YbNi2Sn (Fm-3m): theory against experiment

Volume: lab: 16.04 Å³/atom (diffraction) | calculated: DFT-r2SCAN 16.3 Å³/atom